DFT results

C12H12Cl4AuN2 in P-1, pressure: 1 GPa / DFT-LDA / average DOS within approximately ±0.4 eV of the Fermi level 0.115 states/eV per atom
Sr2Ag2MgO2Se2 in I4/mmm / PET-OMat-S (machine-learned potential) / bulk modulus 66 GPa
C5H5Br3GaN in P21/c / rVV10 / formation enthalpy -0.4 eV atom⁻¹
HfTi2Si3 in P-1 / SCAN / average DOS within approximately ±0.4 eV of the Fermi level 0.398 states/eV per atom
Cr4Al3 in I4/mmm, -1.6% biaxial strain in the (001) plane / DFT (PBEsol) / net magnetization 0.1 Bohr magnetons per atom
Hg3SSe2 in P3m1, in the Cd3SSe2 lattice / DFT-LDA / calculated E_g 0.0 eV
PtTe2O8 in C2/m / rev-vdW-DF2 (remark: doubtful: two programs disagree under rev-vdW-DF2) / atomic volume 15 A^3/atom
CSe2 in Pnma / HSE06+D3 (remark: doubtful: two programs disagree under rVV10) / lattice parameter a 9.298 Å
C12H10Cl2HgN2O4 in P-1 / rVV10 (remark: doubtful) / m_h* (harmonic average over directions) 2.322 m0
W in P63/mmc / DFT (PBEsol) / atomic volume 16 A^3/atom [measured: W (Im-3m): volume = 15.85 Å³/atom (298 K, diffraction)]
Ti2BiSb3 in Fmm2, biaxially strained by +0.5% in the (001) plane / DFT (PBEsol) / calculated E_g 0.0 eV
SrIr3Al2 in P6/mmm / DFT-LDA / calculated E_g 0.0 eV
Zr3Fe2Cu in P4/mmm / DFT (PBEsol) (remark: doubtful) / atomic volume 16 A^3/atom
CoI2, sheet, on the lattice of CdI2 / r2SCAN meta-GGA / ionization potential 6.5 eV
Rh4Sb4SeS3 in R3, biaxially strained by +3% in the (0001) plane / DFT (PBEsol) (remark: doubtful) / conduction-band effective mass 1.93 m0
NiSi in Pmmm / DFT (PBEsol) / atomic volume 11 A^3/atom [measured: NiSi (Pnma): volume = 12.10 Å³/atom (diffraction)]
Ca2NiN2 in C2/m, +0.5% strain applied along the [010] axis / HISS / atomic volume 15 A^3/atom [measured: unstrained Ca2NiN2 (I4/mmm): volume = 15.56 Å³/atom (297 K, diffraction)]
Mn5Ir4 in I4/mmm / r2SCAN meta-GGA (remark: not the ground state) / net magnetization 1.5 Bohr magnetons per atom
Pb4SSe2Te in C2/m, biaxially strained by -1.5% in the (001) plane / PET-OMAD-S (machine-learned potential) / atomic volume 28 A^3/atom
LaScOSe2 in P4/nmm / r2SCAN meta-GGA / median optical excitation energy 4.975 eV
V2MoGe2 in P4/mbm / r2SCAN meta-GGA / ρ_calc 7.938 g/cc / mean nearest-neighbor separation 2.505 Å / lattice parameter a 6.588 Å / cell parameter along the c axis 3.307 Å / average distance from the V site to its 6 nearest neighbors 2.553 Å
delta-Pd2Al3 / revTPSS / calculated E_g 0.0 eV
SrPdSn4 in Cmcm / PET-OMAD-S (machine-learned potential) / shear modulus (VRH average) 15.04 GPa / VRH Young's modulus 41.48 GPa / Poisson's ratio ν_H in the Hill approximation 0.379 / longitudinal sound speed in the polycrystalline material 3.225 km/s / polycrystalline shear wave velocity 1.425 km/s / Debye temperature from elastic constants 163.8 K
COSe in R3m, +3% biaxial strain in the (10-10) plane / rVV10 / conduction-band effective mass 1.33 m0